DFT results

r2SCAN+U+rVV10 run on NH4Fe(SO4)2 in R3 finished: net magnetic moment μ = 0.00 μB per atom
r2SCAN run on Na2HfSi2O7 in P-1 finished: net magnetic moment μ = 0.00 μB per atom
r2SCAN run on post-perovskite CaIrO3 (remark: the magnetic order is undecided) finished: net magnetic moment μ = 0.20 μB per atom [measured: saturation moment per atom = 0.008 μB (polycrystal, 5 K, SQUID magnetometry)]
r2SCAN run on SrCd2As2 in P-3m1 finished: net magnetic moment μ = 0.00 μB per atom
r2SCAN run on ScAl2CON in R3m finished: net magnetic moment μ = 0.00 μB per atom
r2SCAN+rVV10 run on CuIn3Sb2Te2 in P-4m2 finished: net magnetic moment μ = 0.00 μB per atom
r2SCAN run on LiLaNi in Cmcm finished: net magnetic moment μ = 0.00 μB per atom
r2SCAN run on skutterudite NiAs3 finished: net magnetic moment μ = 0.00 μB per atom